Simulation summary

formula & space group & system & method & result & measured \\
\hline
monoclinic VLaO$_{4}$ & P2$_{1}$/c & - & DD-r2SCANH & calculated widest gap near the Fermi level 6.261 eV; calculated gap between filled and empty levels 6.261 eV & band gap = 3.5 eV (monoclinic monazite, powder) \\
triclinic In$_{4}$As$_{3}$Sb & P1 & Ge-on-Sb substitution, 1 of 4 replaced & GGA-PBEsol & substitution energy 0.73 eV & - \\